[rVV10] 2H-NbSe2, +4.5% [1-100]/[0001] shear strain (remark: without LO-TO splitting): highest phonon wavenumber at q = 0 (without LO–TO splitting) = 281 cm^-1
[r2SCAN] Y2SeH4 (space group #166), in the Y2SH4 lattice (remark: without LO-TO splitting): highest phonon wavenumber at q = 0 (without LO–TO splitting) = 1267 cm^-1
[PET-OMat-S (machine-learned potential)] HfTaN (space group #156) (remark: without LO-TO splitting): highest phonon wavenumber at q = 0 (without LO–TO splitting) = 519 cm^-1
[PET-MAD-S 1.6+D3(BJ) (machine-learned potential)] cinnabar (HgS), +1.6% biaxial strain in (11-20), no Poisson relaxation (remark: without LO-TO splitting): highest phonon wavenumber at q = 0 (without LO–TO splitting) = 338 cm^-1 [observed: unstrained HgS (P3121): highest zone-centre phonon = 342 cm⁻¹ (Raman and infrared spectroscopy)]
[PBEsol] MgInGa4S8 (space group #216), uniaxially strained by -2% along [111] (remark: without LO-TO splitting): highest phonon wavenumber at q = 0 (without LO–TO splitting) = 378 cm^-1
[r2SCAN] CsPdO6I (space group #149) (remark: without LO-TO splitting): highest phonon wavenumber at q = 0 (without LO–TO splitting) = 669 cm^-1
[PBEsol] Cs2IrClBr5 (space group #107) (remark: without LO-TO splitting): highest phonon wavenumber at q = 0 (without LO–TO splitting) = 303 cm^-1
[PBEsol] Ni2SnIn (space group #123) (remark: without LO-TO splitting): highest phonon wavenumber at q = 0 (without LO–TO splitting) = 196 cm^-1
[PBEsol] Hg6SeTe5 (space group P-4m2) (remark: without LO-TO splitting): highest phonon wavenumber at q = 0 (without LO–TO splitting) = 147 cm^-1
[HSE06] HfScCoNi (space group #38) (remark: without LO-TO splitting): highest phonon wavenumber at q = 0 (without LO–TO splitting) = 244 cm^-1
[PET-MAD-S 1.6 (machine-learned potential)] LaAg2Al2 (space group #139), +1.5% biaxial strain in (110), no Poisson relaxation (remark: doubtful: it relaxed to a cell whose proportions differ from the given one's by over 8%; without LO-TO splitting): highest phonon wavenumber at q = 0 (without LO–TO splitting) = 316 cm^-1
[rVV10] CrGa2S4 (space group #164), (0001) in-plane biaxial strain of -0.75% (remark: without LO-TO splitting): highest phonon wavenumber at q = 0 (without LO–TO splitting) = 335 cm^-1
[r2SCAN] zinc-blende Si0.5Ge0.5, uniaxially strained by +3.6% along [001] (remark: without LO-TO splitting): highest phonon wavenumber at q = 0 (without LO–TO splitting) = 408 cm^-1 [observed: Si0.5Ge0.5 (diamond-type random alloy, Fd-3m): highest zone-centre phonon = 490 cm⁻¹ (film, 300 K, Raman scattering)]
[rVV10] SiCl3Br (space group #31) (remark: without LO-TO splitting): highest phonon wavenumber at q = 0 (without LO–TO splitting) = 564 cm^-1
[MACE-MPA-0 (machine-learned potential)] Rh3PtAl4 (space group #123) (remark: without LO-TO splitting): highest phonon wavenumber at q = 0 (without LO–TO splitting) = 349 cm^-1
[r2SCAN] zinc-blende GaSb (space group F-43m), +2.4% biaxial strain in the (111) plane (remark: without LO-TO splitting): highest phonon wavenumber at q = 0 (without LO–TO splitting) = 219 cm^-1 [observed: unstrained GaSb (zinc blende, F-43m): highest zone-centre phonon = 225.6 cm⁻¹ (Raman scattering)]